DFT results

Q: What does PBEsol+DMFT give for ZrTiCo2 (Fm-3m) (-2.4% biaxial strain in the (111) plane)?
A: The largest screened d-shell local moment in the paramagnetic phase is 0.464 μ_B, the maximum instantaneous local moment of a d shell is 1.614 μ_B and the effective mass enhancement is 1.649.

Q: What does DFT (PBEsol) give for AgAu2Co3Sb6 (R-3)?
A: The cell volume per atom is 19 Å^3/atom.

Task: estimate the HSE06 hybrid DFT result for Pb8S5SeTe2 (P2/m) (uniaxially strained by +4.5% along [001]).
Answer: distance from S to its farthest first-shell neighbor 3.124 Å and average strain perpendicular to the loading direction -1.378 %

Task: estimate the r2SCAN meta-GGA result for GeLi2RaSe4 (I-42m) (uniaxially strained by -2.4% along [100]).
Answer: cell volume per atom 27 Å^3/atom

Task: estimate the DFT (PBEsol) result for KAsH4 (C2).
Answer: wavenumber of the lowest-lying optical phonon at the Brillouin zone centre (negative if imaginary) 38.89 1/cm, average ε∞ 4.322 and long-wavelength index of refraction (isotropic average) 2.079

Q: What does HSE06+BSE give for nitrogen (Immm) (pressurized to 3 GPa)?
A: The median energy of optical excitations is 12.54 eV.

Task: estimate the DFT (PBEsol) result for Rb3ReH6 (Fm-3m).
Answer: C44 10.88 GPa, largest atomic spin magnetic moment 0.705 μ_B, ν_VRH 0.257, polycrystalline P-wave velocity 3.124 km/s, polycrystalline transverse sound velocity 1.786 km/s and Debye temperature from elastic wave velocities 230.0 K

Q: What does DFT-LDA give for AuCd2Pd5 (I4/mmm)?
A: The mean density of states in a window of roughly ±0.2 eV centred on EF is 0.678 states/eV per atom.

Q: What does r2SCAN+D3(BJ) give for C10H4Br4N2 (Cc)?
A: The CBM effective mass is 3.37 m_e.

Q: What does HSE12 give for InIrLiNb (F-43m)?
A: The CBM effective mass is 0.37 m_e.

Q: What does r2SCAN meta-GGA give for BaAs3 (P21/c) (on the lattice of BaP3)?
A: The CBM effective mass is 0.60 m_e.

Q: What does r2SCAN+D3(BJ) give for Br3I (P-1) (pressurized to 2 GPa)?
A: The directionally averaged hole effective mass (harmonic mean) is 1.663 m_e.

Q: What does DFT (PBEsol) give for CoFe3MnPt (Pmm2) (remark: doubtful)?
A: The B0 is 197 GPa.

Q: What does r2SCAN meta-GGA give for bct indium (uniaxially strained by +1% along [001])?
A: The unit-cell parameter a is 3.231 Å, the length of lattice vector c is 5.062 Å, the ρ is 7.214 g/cm3, the mean distance to the closest neighbouring atom is 3.231 Å, the minimum first-shell distance around In is 3.231 Å and the distance from In to its farthest first-shell neighbor is 3.410 Å.
Experiment gives unstrained In (A6, I4/mmm) a density of 7.31 g/cm³ (298 K). Experiment gives unstrained In (tetragonal, I4/mmm) a = 3.252, c = 4.946 Å (299 K).

Task: estimate the MACE-MPA-0 (machine-learned potential) result for beta-cristobalite silica (I-42d).
Answer: G_Hill 30.12 GPa, VRH Young's modulus 64.38 GPa, C11 89.43 GPa, C12 -40.70 GPa, C13 14.05 GPa and C33 86.52 GPa
In the lab, SiO2 (amorphous, fused quartz) shows a Young's modulus of 73 GPa. In the lab, SiO2 (amorphous, fused silica) shows a shear modulus of 31.2 GPa (listed as c44 of the isotropic solid).

Task: estimate the WC result for CrCsTe2 (R3m) ((0001)-plane biaxial strain: +1%).
Answer: net magnetization 0.8 μB/atom

Q: What does PBEsol+DMFT give for MgMn2S2Se4Zn3 (Cm)?
A: The largest screened d-shell local moment in the paramagnetic phase is 4.808 μ_B and the maximum instantaneous local moment of a d shell is 4.828 μ_B.

Q: What does vdW-DF2 give for CoNi (R-3m) (pressurized to 9 GPa)?
A: The mean density of states in a window of roughly ±0.2 eV centred on EF is 1.019 states/eV per atom, the mean magnitude of the group velocity on the Fermi surface is 3.611 10⁵ m/s, the spin polarization around the Fermi energy is -71.79 % and the largest atomic spin magnetic moment is 1.617 μ_B.
In experiments on CoNi (Fm-3m) at ambient pressure, the ordered moment is 1.8 μB (for Co, neutron diffraction).

Task: estimate the HSE06 hybrid DFT result for CaSe2 (Pna21).
Answer: CBM effective mass 0.52 m_e

Q: What does DFT-LDA give for CuNi2Sn (Fm-3m)?
A: The mean density of states in a window of roughly ±0.2 eV centred on EF is 0.506 states/eV per atom and the mean magnitude of the group velocity on the Fermi surface is 6.575 10⁵ m/s.

Task: estimate the HSE06 hybrid DFT result for Cd3SSe3Sn (Cm) (cell parameters taken from Pb3SnSSe3).
Answer: calculated lowest direct band-gap energy E_dir 1.368 eV

Q: What does HSE12s give for Cr2FeO8Sr (P-3m1) (uniaxially strained by -2% along [11-20])?
A: The net magnetization is 0.3 μB/atom.

Task: estimate the r2SCAN meta-GGA result for Ga6InSb7 (R3).
Answer: directionally averaged hole effective mass (harmonic mean) 0.049 m_e

Task: estimate the DFT (PBEsol) result for Ba2Ni3Pt (R-3m) (uniaxially strained by -2% along [0001]).
Answer: cell volume per atom 18 Å^3/atom

Task: estimate the HSE06 hybrid DFT result for Sr3SiO (Pnma) (-1.2% biaxial strain in the (001) plane).
Answer: calculated energy band gap 0.8 eV
In experiments on Sr3SiO (Pnma), the optical gap is 0.84 eV (from a Tauc plot for a direct gap, at room temperature, by diffuse reflectance, on a pressed powder).

Task: estimate the Stillinger-Weber (force field) result for Cd5Hg2STe6 (Cm) (+2.4% biaxial strain in the (001) plane).
Answer: cell volume per atom 33 Å^3/atom

Task: estimate the HSE06 hybrid DFT result for CuNbRu (I4mm).
Answer: mean density of states in a window of roughly ±0.2 eV centred on EF 0.278 states/eV per atom and mean magnitude of the group velocity on the Fermi surface 3.273 10⁵ m/s

Task: estimate the r2SCAN meta-GGA result for CsO3RbSn2 (R-3m).
Answer: directionally averaged hole effective mass (harmonic mean) 0.264 m_e

Task: estimate the r2SCAN meta-GGA result for barium gallate (Pnma).
Answer: calculated lowest direct band-gap energy E_dir 2.783 eV

Q: What does TASK give for CdInLiSe3 (Cm) ((010)-plane biaxial strain: +1%)?
A: The calculated energy band gap is 2.4 eV.

Q: What does HSE06 hybrid DFT give for BaInO6Ti2 (Cm)?
A: The net magnetization is 0.1 μB/atom.

Task: estimate the r2SCAN+rVV10 result for Re2SSeTe2 (R3m).
Answer: cell volume per atom 22 Å^3/atom